## Ni3Cu3Ta2 (P-6m2, #187)
MACE-MPA-0 (machine-learned potential) results
volume: 12.9 Å³/atom

## MoV2Mn (Immm, #71)
PBEsol results
energy of formation: -0.13 eV/atom

## CuAgC4N6 (C2/m), 1 + 1 superlattice
rev-vdW-DF2 results
remark: doubtful: it relaxed to a cell whose proportions differ from the given one's by over 8%
energy of formation: 0.34 eV/atom

## InPd2Ca2 (Immm, #71)
SOGGA11 results
remark: doubtful: it includes the strain energy of another functional's geometry
energy of formation: -0.66 eV/atom

## Mn2SSe2, sheet, two layers, turned 180°, Se over Se
SOGGA results
work function: 5.26 eV

## AgFeCo8 (P2/c, #13), 2/2 SL
r2SCAN results
volume: 11.6 Å³/atom

## InAgAuCu (Pmm2, #25), 1/1 SL
PBEsol results
density: 12.08 g/cm³
mean distance to the nearest neighbour: 2.797 Å
lattice constant a: 4.536 Å
lattice constant b: 5.912 Å
lattice constant c: 4.952 Å
mean distance from Au to its 12 nearest neighbours: 2.864 Å

## hcp Ta (P6_3/mmc, #194)
EAM (force field) results
remark: doubtful: it relaxed to a cell whose proportions differ from the given one's by over 8%
volume: 17.7 Å³/atom
measured: Ta (P-421m): volume = 18.41 Å³/atom (diffraction)

## SnPd5 (Cmmm, #65)
LAK results
density of states within about 0.4 eV of the Fermi level: 0.667 states/eV per atom

## Cr10SnGe (Cmmm), 1 + 1 superlattice
PET-OMat-S (machine-learned potential) results
bulk modulus: 192 GPa

## TiNbMoRu4Ag (P4mm), 2 + 2 superlattice
r2SCAN results
density: 10.30 g/cm³
mean distance to the nearest neighbour: 2.664 Å
lattice constant a: 4.373 Å
lattice constant c: 12.63 Å
mean distance from Nb to its 8 nearest neighbours: 2.706 Å
mean distance from Ti to its 8 nearest neighbours: 2.690 Å

## TiTa (P-6m2, #187), 1/1 SL
PBEsol results
density of states within about 0.4 eV of the Fermi level: 1.415 states/eV per atom